| compound | space group | case | functional | remark | result | expt. |
|---|---|---|---|---|---|---|
| HfNi10ZnAl8 | I4/m | - | r2SCAN | - | atomic volume 12 Å3/atom | - |
| matlockite-type bismuth oxychloride | - | - | r2SCAN | - | total magnetic moment per atom 0.0 μB per atom | - |
| SrGeTe2 | #166 | - | r2SCAN | - | ε_elec from r2SCAN 11.09 | - |
| In2ThN2 | P3m1 | - | r2SCAN | - | total magnetic moment per atom 0.0 μB per atom | - |
| SrAl2Si3S10 | #124 | - | r2SCAN | - | atomic volume 26 Å3/atom | - |
| Ga2IrO6 | #58 | - | r2SCAN | - | largest site-resolved magnetic moment 0.39 Bohr magnetons; saturation magnetic polarisation Js 0.00 T; absolute value of the spin polarization at EF 0.00 %; ferromagnetic stabilization energy relative to the lowest competing magnetic order -18 meV per magnetic atom | - |
| Mg2GeO4 (magnesium orthogermanate) | #91 | - | r2SCAN | - | bulk modulus K 168 GPa | Mg2GeO4 (Pnma): bulk modulus 124.6 GPa (powder, synchrotron XRD in a diamond-anvil cell) |
| GaP6N11 | #8 | - | r2SCAN+rVV10 | - | atomic volume 10 Å3/atom | - |
| Ta8CuAu3 | P4/mmm | - | r2SCAN | - | atomic volume 17 Å3/atom | - |
| (102) BeGa2Te4 surface | #82 | - | r2SCAN+rVV10 | - | surface formation energy 0.6 J m⁻² | - |
| PbTiI6 | #15 | - | r2SCAN+rVV10 | - | atomic volume 39 Å3/atom | - |
| Cr2B | Fddd | (010) surface | r2SCAN | - | work function Φ 4.0 eV | Cr2B (Fddd): work function 2.46 eV (extrapolated to 0 K from linear high-temperature dependence) |
| Ti2CN | Fd-3m | - | r2SCAN | - | elongation of the equilibrium crystal shape 1; flatness of the Wulff polyhedron 1; percentage area of the main crystallographic form in the equilibrium habit 100 %; ⟨γ⟩_Wulff 1.60 J m⁻²; nanoparticle formation energy (size 5 nm) -1.353 eV/atom | - |
| KZr4AlC2O2 | P63/mmc | (0001) surface | r2SCAN | - | work function Φ 2.5 eV | - |
| Ga3Al4SbAs6 | #5 | - | HSE06 | - | atomic volume 24 Å3/atom | - |
| NaTaTe2 | P63/mmc | - | r2SCAN+rVV10 | - | total magnetic moment per atom 0.0 μB per atom | - |
| SnH6C2P2O6 | #173 | - | optB86b-vdW | - | barrier height for layer gliding 0.50 meV/Å²; energy barrier for interlayer sliding at the more resistant gap if two exist 0.50 meV/Å² | - |
| (11-1) ordered Cs0.25Rb0.75CdCl3 surface | #6 | - | r2SCAN+rVV10 | - | surface formation energy 0.4 J m⁻² | - |
| FeIrGaGe | #216 | - | r2SCAN | - | total magnetic moment per atom 0.0 μB per atom | - |
| Ti3BN | #11 | - | r2SCAN | - | total magnetic moment per atom 0.0 μB per atom | - |
| Cu14MgHg6In13BS35 | #1 | - | r2SCANh | - | total magnetic moment per atom 0.0 μB per atom | - |
| Li13Zn11N12 | #1 | - | PBEsol | - | formation energy from the elements -0.3 eV/atom | - |
| SrCoGa6 | #123 | - | r2SCAN | - | mass density 6.43 g/cc; E_hull (compound itself excluded from the hull) 60 meV atom⁻¹; cohesive energy 3.26 eV/atom; total density of states (TDOS) at EF 0.39 per eV per atom | - |
| ReGe2 | Pnma | - | r2SCAN | - | mass density 11.92 g/cc; E_hull (compound itself excluded from the hull) 154 meV atom⁻¹; cohesive energy 4.95 eV/atom; total density of states (TDOS) at EF 0.36 per eV per atom | - |
| Rb2K2OCl2 | I4/mmm | - | HSE06 | - | calculated smallest direct gap 2.13 eV | - |
| (001) Cu2MgSnTe4 surface | #121 | - | r2SCAN+rVV10 | - | surface formation energy 0.4 J m⁻² | - |
| AlCrO3 | R3c | - | HSE06 | - | total magnetic moment per atom 0.6 μB per atom | - |
| (110) Li4Hg29Mn2Se32 surface | #35 | - | r2SCAN+rVV10 | - | surface formation energy 0.3 J m⁻² | - |
| RhPO4 (rhodium phosphate) | #74 | (100) facet | r2SCAN | may be polar | surface formation energy 1.2 J m⁻² | - |
| AgInTeSe | #24 | - | r2SCAN+rVV10 | - | total magnetic moment per atom 0.0 μB per atom | - |
| Ta3W12MoN24 | #162 | element: N | r2SCAN, initial state alone | - | mean initial-state EB(N 1s) 396.02 eV; largest initial-state N 1s core-level shift between any two sites 0.47 eV | - |
| Mn3Fe2Ge2Si | #8 | interstitial hydrogen (H_i) | r2SCAN | - | interstitial hydrogen binding energy -0.13 eV; ΔV on adding one H atom 1.9 Å³; change in total magnetic moment of the cell on adding one H atom 0.21 Bohr magnetons; decrease in total magnetic moment on adding one H atom -0.21 Bohr magnetons | - |